DFT results

hcp copper, (0001) in-plane biaxial strain of +2%
functional: PBEsol
remark: without LO-TO splitting
highest phonon wavenumber at q = 0 (without LO–TO splitting): 258 cm⁻¹

hexagonal VEr in #187
functional: PBEsol
atomic volume: 18.8 Å^3/atom

WMoS4, sheet, -1% biaxial strain in its plane
functional: PBE
hole effective mass (harmonic mean over directions): 0.501 mₑ
strain energy per atom: 3.415 meV atom⁻¹
average in-plane stress (tensile positive): -1.769 N/m

orthorhombic In₂TeS in #69, (010) in-plane biaxial strain of +2%
functional: SevenNet-l3i5 (machine-learned potential)
atomic volume: 31.4 Å^3/atom

monoclinic Mn₅O₈ in #12
functional: TPSS
largest on-site spin moment: 3.974 Bohr magnetons
experiment: ordered moment 3.8 μB (for Mn, 9 K, neutron powder diffraction)

rhombohedral MnLi₈O₆ in #148, 2.5 GPa
functional: LAK
magnetic moment per atom: 0.20 μB per atom

cubic double perovskite MoMnSr₂O₆ in #225
functional: HSE06
magnetic moment per atom: 0.50 μB per atom

monoclinic GaInP₂ in #8, under uniaxial strain of -0.75% in the [100] direction
functional: PBEsol
electron band mass: 0.08 mₑ
experiment: GaInP2 (alloy, F-43m): electron mass 0.092 m_e (film, optically detected cyclotron resonance)

tetragonal InScN₂ in #123, under uniaxial strain of -3% in the [110] direction, other dimensions fixed
functional: PW91
minimum optical phonon frequency ω_min at the Γ point (imaginary modes negative): 138.6 cm⁻¹

orthorhombic CuNi in #65, 12 GPa
functional: r2SCAN
average Fermi velocity: 3.624 10⁵ m/s

monoclinic AlGa₂BAs₄ in #6, under uniaxial strain of +1.5% in the [100] direction
functional: PBE
first-shell Al bond distance (max.): 2.479 Å
mean lateral strain ε_lat: -0.435 %

rhombohedral GaInNAs in #160
functional: PET-OMat-S (machine-learned potential)
shear modulus (VRH average): 24.40 GPa
E_Hill: 66.00 GPa
elastic stiffness c11: 99.10 GPa
elastic stiffness c12: 62.96 GPa
elastic stiffness c13: 48.95 GPa
elastic stiffness c33: 158.2 GPa

trigonal YGaBN₃ in #156
functional: MACE-MPA-0 (machine-learned potential)
remark: without LO-TO splitting
highest phonon wavenumber at q = 0 (without LO–TO splitting): 973 cm⁻¹

La2Mn2O3Se2 in I4/mmm, -1% uniaxial strain along [100]
functional: PBEsol
largest on-site spin moment: 3.586 Bohr magnetons
strain energy per atom: 0.725 meV atom⁻¹
uniaxial tensile stress (negative in compression): -1.363 GPa
experiment: unstrained La2Mn2O3Se2 (I4/mmm): ordered moment 4.223 μB (for Mn, 12 K, time-of-flight neutron powder diffraction)

GeBiSbTe4, sheet, +1% uniaxial strain in its plane, at right angles to a shortest lattice vector
functional: HSE06
calculated minimum direct band gap: 0.752 eV

tetragonal Ga₂CdGeN₄ in #82, (001) in-plane biaxial strain of +0.75%
functional: PBEsol
atomic volume: 12.3 Å^3/atom

Si2GeO6 in C2, +1.5% biaxial strain in the (001) plane
functional: HSE06@PBE
calculated bandgap: 6.42 eV

YZn3C2 in P6/mmm
functional: PBE
enthalpy of formation: 0.62 eV/atom

orthorhombic TiGeSi in #43, 3 GPa
functional: PBE
first-shell Ti bond distance (max.): 2.825 Å
volume strain εV: -2.269 %

Sr2FeO3Cl in P4/nmm, spins alternating (100) planes
functional: HSE06
largest on-site spin moment: 4.154 Bohr magnetons
experiment: Sr2FeO3Cl (P4/nmm): ordered moment 3.929 μB (for Fe, 4 K, neutron powder diffraction)

SnCdGe2As4 in Cm
functional: PBEsol
calculated bandgap: 0.00 eV

HgS in P63mc
functional: PBEsol+D3(BJ)
atomic volume: 24.7 Å^3/atom
experiment: HgS (F-43m): volume 25.05 Å³/atom (diffraction)

orthorhombic PbCoH₃ in #63
functional: rVV10
remark: doubtful
smallest first-neighbour distance of hydrogen: 0.898 Å

L12 MnPt3 in Pm-3m, at 6 GPa
functional: SevenNet-l3i5 (machine-learned potential)
atomic volume: 14.8 Å^3/atom
experiment: MnPt3 (Pm-3m) at ambient pressure: volume 14.80 Å³/atom (diffraction)